DFT results

With r2SCAN+D3(BJ)-ATM, we obtain for AuMg4Pd3 [R-3m] a V/N of 16 Å³ per atom.
Calculations on Pt2Ta5Ti [P-4m2] with EAM (force field) yield a V/N of 18 Å³ per atom.
Calculations on Ca3Hg2As4 [C2/m] with hybrid DFT (HSE06) yield a V/N of 24 Å³ per atom.
With SevenNet-0 (machine-learned potential), we obtain for Al2NiRh3 [P4/mmm] a V/N of 13 Å³ per atom.
Calculations on CuPt [I4_1/amd] with MEAM (force field) yield a V/N of 14 Å³ per atom.
Calculations on CaLa2As2 [P4/mbm] with DFT (r2SCAN) yield a V/N of 28 Å³ per atom.
Calculations on Cd4S3Se [Cm] with DFT (PBEsol) yield a V/N of 26 Å³ per atom.
With SevenNet-0 (machine-learned potential), we obtain for CdF2 [P4_2/mnm] a V/N of 16 Å³ per atom. When CdF2 (Fm-3m) is measured, the volume is 13.03 Å³/atom (diffraction).
Calculations on Al2GaIn2N7Sc2 [Cm] with DFT (r2SCAN) yield a V/N of 11 Å³ per atom.
With DFT (PBEsol), we obtain for Nb2V2W3 [Cm] a V/N of 15 Å³ per atom.
Calculations on Al2Ni2Si2TaTi [Pmm2] with optB86b-vdW yield a V/N of 14 Å³ per atom.
With DFT (PBEsol), we obtain for Co5Ga2Mn [I4/mmm] a V/N of 11 Å³ per atom.
Calculations on CuNb2Se6 [C2/m] with r2SCAN+D3(BJ)-ATM yield a V/N of 22 Å³ per atom.
Calculations on Ta2V2Cr7WMo4 [I-42m] with MACE-MPA-0 (machine-learned potential) yield a V/N of 14 Å³ per atom.
With DFT (r2SCAN), we obtain for Zr3Nb3Sn2Pb [P-62m] a V/N of 22 Å³ per atom.
With DFT (PBEsol), we obtain for GdKNaO5Ta [P4/nmm] a V/N of 15 Å³ per atom.
With DFT (PBEsol), we obtain for HgMgS2 [Pmc2_1] a V/N of 24 Å³ per atom.
With mBEEF, we obtain for As5Ba6H6Mg6P [P31m] a V/N of 23 Å³ per atom.
With DFT (PBEsol), we obtain for BaGe2Rh2 [I4/mmm] a V/N of 20 Å³ per atom.
With DFT (r2SCAN), we obtain for Au8Cu [I4/mmm] a V/N of 17 Å³ per atom.
Calculations on S3SeSnZr [Cm] with r2SCAN+D3(BJ) yield a V/N of 24 Å³ per atom.
Calculations on Cs2CaH4 [I4/mmm] with MACE-MPA-0+D3(BJ) (machine-learned potential) yield a V/N of 22 Å³ per atom.
With hybrid DFT (HSE06), we obtain for Si4Ta3Ti [Cmc2_1] a V/N of 15 Å³ per atom.
With DFT (PBEsol), we obtain for As2C2Nb3Ti [P3m1] a V/N of 14 Å³ per atom.